Simulation summary

With SevenNet-l3i5 (machine-learned potential), we obtain for V_H^0 in RuCeSiH in P4/nmm (32-atom supercell, referenced to the pure elements) a defect formation enthalpy ΔH_f of 0.88 eV.
With optB88-vdW, we obtain for Hf4Ti2Si3Ge in Amm2 a V/N of 17.5 A^3/atom.
Calculations on the (001) surface plane of RuBiO4 (ruthenium bismuth oxide) in P21/c (d_slab = 7.3 Å) with PBEsol+DMFT yield a largest long-lived d-shell local moment in the paramagnetic state of 0.645 Bohr magnetons and a highest instantaneous on-site magnetic moment of the d electrons of 1.803 Bohr magnetons.
With r²SCAN, we obtain for H_i^0 in YPdAs2 (yttrium palladium arsenide) in C2/m (simulation box of 32 atoms) a max. displacement of host atoms of 0.345 Å.
Calculations on Al2PAs in P3m1 with r²SCAN yield an a-axis length of 3.936 Å and a c of 25.89 Å.
With PET-MAD-S 1.6 (machine-learned potential), we obtain for V_Al^0 (site 2 of 5) in intermetallic TiAl in P3m1 (40-site supercell, μ_Al at the Al-rich limit) a defect formation enthalpy ΔH_f of 1.39 eV.
With r²SCAN, we obtain for V_S^0 (site 2 of 4) in MnCu4Si2S7 in P1 (simulation box of 28 atoms) an average outward displacement of the defect's nearest neighbors of -0.354 Å and a max. displacement of host atoms of 1.109 Å.
With TM, we obtain for Se_S in Ti3AgS6 (titanium silver sulfide) in P-31c (on 1 of 24 sublattice sites) a mean density of states in a window of roughly ±0.4 eV centred on E_F of 0.462 states/eV per atom.
With r²SCAN, we obtain for Ti_Rh in CuRh2Se4 (copper rhodium selenide) in I41/amd (on 1 of 8 sublattice sites) a substitution energy of -2.53 eV.
With PBEsol, we obtain for Pd2Pt6Si in Immm (remark: doubtful: the cell and its end members may not have kept one structure) a ΔE_mix vs. I4/mmm Pd8Si and I4/mmm Pt8Si of 2.895 meV/atom.
Calculations on ScCuS2 in P3m1 with MACE-MPA-0 (machine-learned potential) yield a V/N of 18.4 A^3/atom. As measured, it has a volume of 18.40 Å³/atom (diffraction).
Calculations on Ge_Ga in GaS (gallium sulfide) in R-3m (on 1 of 14 sublattice sites) with rMS-RPBEl yield a total spin moment per cell of 0.999 Bohr magnetons and a largest atomic spin magnetic moment of 0.172 Bohr magnetons.